Computed values

## YHF [No. 216], external pressure of 12 GPa
PBE results
remark: without LO-TO splitting
highest-frequency Γ mode without LO–TO splitting: 1058 cm⁻¹

## CdBe4STe4 [No. 44]
MACE-MPA-0+D3(BJ) (machine-learned potential) results
remark: without LO-TO splitting
highest-frequency Γ mode without LO–TO splitting: 535 cm⁻¹

## zincblende SiGe, -1.5% (001) biaxial strain
PBEsol results
remark: without LO-TO splitting
highest-frequency Γ mode without LO–TO splitting: 419 cm⁻¹
experiment: Si0.5Ge0.5 (diamond-type random alloy, Fd-3m): highest zone-centre phonon = 490 cm⁻¹ (film, 300 K, Raman scattering)

## Co3Cu4Al5 [No. 35]
PET-OMat-S (machine-learned potential) results
remark: without LO-TO splitting
highest-frequency Γ mode without LO–TO splitting: 401 cm⁻¹

## LaLuO3 [No. 167]
MS2 results
remark: without LO-TO splitting
highest-frequency Γ mode without LO–TO splitting: 653 cm⁻¹

## MnNi2P [No. 225]
PBE results
remark: without LO-TO splitting
highest-frequency Γ mode without LO–TO splitting: 239 cm⁻¹

## LaHg [No. 221], keeping the LaZn lattice
LDA results
remark: without LO-TO splitting
highest-frequency Γ mode without LO–TO splitting: 109 cm⁻¹

## Rb2PtC2 [No. 164], keeping the K2PtC2 lattice
PBE results
remark: without LO-TO splitting
highest-frequency Γ mode without LO–TO splitting: 1809 cm⁻¹
experiment: unstrained Rb2PtC2 (P-3m1): highest zone-centre phonon = 1833 cm⁻¹ (powder, Raman)

## Y2O3 [R-3c]
PBEsol results
remark: without LO-TO splitting
highest-frequency Γ mode without LO–TO splitting: 578 cm⁻¹
experiment: Y2O3 (Ia-3): highest zone-centre phonon = 592 cm⁻¹ (powder, Raman)

## InPS4 [No. 82], +1.5% (100) biaxial strain, out-of-plane dimension fixed
r2SCAN results
remark: without LO-TO splitting
highest-frequency Γ mode without LO–TO splitting: 543 cm⁻¹

## In2GaAlP4 [No. 115]
PBEsol results
remark: without LO-TO splitting
highest-frequency Γ mode without LO–TO splitting: 423 cm⁻¹

## Al2PAs [P3m1], -0.75% biaxial strain in the (0001) plane
PBEsol results
remark: without LO-TO splitting
highest-frequency Γ mode without LO–TO splitting: 462 cm⁻¹

## Ba2SnTiO6 [No. 123], keeping the Pb2SnTiO6 lattice
PBEsol results
remark: without LO-TO splitting
highest-frequency Γ mode without LO–TO splitting: 752 cm⁻¹

## Cr2MoO9 [No. 65]
SevenNet-l3i5 (machine-learned potential) results
remark: without LO-TO splitting
highest-frequency Γ mode without LO–TO splitting: 731 cm⁻¹

## 2H-WSSe [P63mc], +4.5% shear strain between [1-100] and [11-20]
GFN1-xTB (tight binding) results
remark: without LO-TO splitting
highest-frequency Γ mode without LO–TO splitting: 420 cm⁻¹
experiment: WSSe (P3m1): highest zone-centre phonon = 422 cm⁻¹ (film, 1 layer, 10 K, Raman)

## KAs2 [No. 227]
MACE-MPA-0 (machine-learned potential) results
remark: without LO-TO splitting
highest-frequency Γ mode without LO–TO splitting: 136 cm⁻¹

## GaS, 2D slab, uniaxial strain ε_yy = +1.6%, y in-plane and ⊥ shortest lattice vector
PBE results
remark: without LO-TO splitting
highest-frequency Γ mode without LO–TO splitting: 344 cm⁻¹

## MgZnO2 [No. 99], uniaxial strain ε = +0.75% along [001]
PBEsol results
remark: without LO-TO splitting
highest-frequency Γ mode without LO–TO splitting: 603 cm⁻¹

## MgGeN2 [No. 156]
PET-OMat-S (machine-learned potential) results
remark: without LO-TO splitting
highest-frequency Γ mode without LO–TO splitting: 788 cm⁻¹

## CdZnS2 [P3m1]
PBEsol results
remark: without LO-TO splitting
highest-frequency Γ mode without LO–TO splitting: 324 cm⁻¹

## ZrTaSi2 [No. 6]
MACE-MPA-0 (machine-learned potential) results
remark: without LO-TO splitting
highest-frequency Γ mode without LO–TO splitting: 412 cm⁻¹

## CdZnSSe [P3m1], at 4 GPa
PBEsol results
remark: without LO-TO splitting
highest-frequency Γ mode without LO–TO splitting: 303 cm⁻¹

## ReTe2 [No. 205]
rVV10 results
remark: without LO-TO splitting
highest-frequency Γ mode without LO–TO splitting: 164 cm⁻¹

## Ga4PAsSb2 [No. 82]
r2SCAN results
remark: without LO-TO splitting
highest-frequency Γ mode without LO–TO splitting: 342 cm⁻¹

## SnSi3C4 [No. 215], uniaxial strain ε = +1% along [111]
GFN1-xTB (tight binding) results
remark: without LO-TO splitting
highest-frequency Γ mode without LO–TO splitting: 722 cm⁻¹

## Al2NP [No. 187]
PBE+D3(BJ) results
remark: doubtful: it relaxed to a cell whose proportions differ from the given one's by over 8%; without LO-TO splitting
highest-frequency Γ mode without LO–TO splitting: 742 cm⁻¹

## α-GaPO4 [No. 152], external pressure of 16 GPa
LDA results
remark: without LO-TO splitting
highest-frequency Γ mode without LO–TO splitting: 1188 cm⁻¹

## CuO [F-43m]
PET-MAD-S 1.6 (machine-learned potential) results
remark: without LO-TO splitting
highest-frequency Γ mode without LO–TO splitting: 297 cm⁻¹
experiment: CuO (monoclinic tenorite, C2/c): highest zone-centre phonon = 633.5 cm⁻¹ (powder, in situ Raman)

## TiZr2O6 [Immm]
rigid-ion Morse (force field) results
remark: without LO-TO splitting
highest-frequency Γ mode without LO–TO splitting: 861 cm⁻¹

## zincblende GaSb
SCAN results
remark: without LO-TO splitting
highest-frequency Γ mode without LO–TO splitting: 206 cm⁻¹
experiment: highest zone-centre phonon = 225.6 cm⁻¹ (zinc blende, Raman scattering)

## SnGeSe2 [No. 26], uniaxial strain ε = -1.5% along [100]
rVV10 results
remark: without LO-TO splitting
highest-frequency Γ mode without LO–TO splitting: 203 cm⁻¹

## TiO2 [No. 137], keeping the ZrO2 lattice
PBEsol results
remark: without LO-TO splitting
highest-frequency Γ mode without LO–TO splitting: 562 cm⁻¹
experiment: unstrained TiO2 (rutile, P42/mnm): highest zone-centre phonon = 826 cm⁻¹ (B2g, highest Raman-active mode)